crystal; space group; case; theory; remark; result; experimental value
TaRh; Pmma; on the lattice of MoRh; DFT-PBEsol; -; "density of states within about 0.2 eV of the Fermi level 0.874 states/eV per atom; mean Fermi velocity 4.442 10⁵ m/s"; -
BaSr5SSe3Te2; Cm; -1.6% uniaxial strain along [100]; DFT-PBEsol; -; "energy relative to the unstrained cell 2.155 meV/atom; uniaxial stress, positive in tension -1.369 GPa"; -
Zr3C2; P-3m1; -; DFT-r2SCAN; -; "density 6.285 g/cm³; mean distance to the nearest neighbour 2.285 Å; lattice constant a 3.349 Å; lattice constant c 8.099 Å; mean distance from the Zr site to its first shell of neighbours 2.326 Å"; -
Fe7Ga; I4/mmm; +1.5% biaxial strain in the (110) plane; DFT-PBEsol; -; theoretical band gap 0.00 eV; -
VWSe3Te; P3m1; on the lattice of NbWSe3Te; r2SCAN+D3(BJ); -; net magnetic moment 0.17 μB/atom; -
Hf2Zr3Cu; P4/mmm; -; rSCAN; doubtful: it includes the strain energy of another functional's geometry; formation energy -0.03 eV/atom; -
chalcopyrite CuBSe2; I-42d; -; DFT-r2SCAN; -; "density 5.707 g/cm³; mean distance to the nearest neighbour 2.162 Å; lattice constant a 5.287 Å; lattice constant c 9.673 Å; mean distance from the B site to its 4 nearest neighbours 2.090 Å"; -
ScAgCuSi; F-43m; -; HSEsol; without LO-TO splitting; highest zone-center phonon frequency 258 cm-1; -
Ag2CuAl; Pmmm; -; DFT (LDA); -; "density of states within about 0.2 eV of the Fermi level 0.272 states/eV per atom; mean Fermi velocity 11.24 10⁵ m/s"; -
SrP4; P21/c; -; PET-MAD-S 1.6 (machine-learned potential); -; bulk modulus 45 GPa; -
zincblende CdSe; F-43m; -3% uniaxial strain along [111]; PBEsol+SOC; -; theoretical smallest direct gap 0.260 eV; unstrained CdSe (zincblende, F-43m): band gap 1.7 eV (300 K)
In2BiSe; R-3m; -; DFT-PBEsol; without LO-TO splitting; highest zone-center phonon frequency 117 cm-1; -
HgPbS2; P-4m2; at 1 GPa; DFT-PBEsol; -; theoretical smallest direct gap 0.930 eV; -
NaRbBi2S4; C2; -; DFT-HSE06; -; theoretical smallest direct gap 2.282 eV; -
Nb8Tl; Fmmm; on the lattice of Nb8Al; DFT-r2SCAN; -; lowest optical phonon at the zone centre (negative if imaginary) 74.45 cm⁻¹; -
Cd4ZnTe5; R3m; -; r2SCANh+SOC; -; theoretical smallest direct gap 1.387 eV; Cd4ZnTe5 (alloy, F-43m): band gap 1.57 eV (300 K, optical transmission cut-on)
CdMgZnS3; Cc; -; DFT-r2SCAN; -; "mean distance from Zn to its 4 nearest neighbours 2.347 Å; mean distance from Mg to its 4 nearest neighbours 2.445 Å"; -
BiSb3O6; Pc; -; DFT (LDA); doubtful: it includes the strain energy of another functional's geometry; energy of mixing from Bi2O3 and Sb2O3 in the Pccn structure -5.798 meV/atom; -
Si2CGe; P-4m2; -1% uniaxial strain along [100]; DFT-PBEsol; -; volume 14.9 Å³/atom; -
CsLiMgS2; C2/m; -; DFT (LDA); -; volume 23.6 Å³/atom; -
AlIn3P4; Pm-3m; -; DFT (LDA); -; volume 19.1 Å³/atom; -
HgZn4Se2Te3; R3m; -1.2% uniaxial strain along [11-20]; DFT-HSE06; -; theoretical band gap 0.58 eV; -
HgCd2SSe2; P3m1; -; PET-MAD-S 1.6 (machine-learned potential); -; bulk modulus 51 GPa; -
AuIn2; Fm-3m; +1% biaxial strain in the (110) plane; MACE-MPA-0 (machine-learned potential); without LO-TO splitting; highest zone-center phonon frequency 107 cm-1; -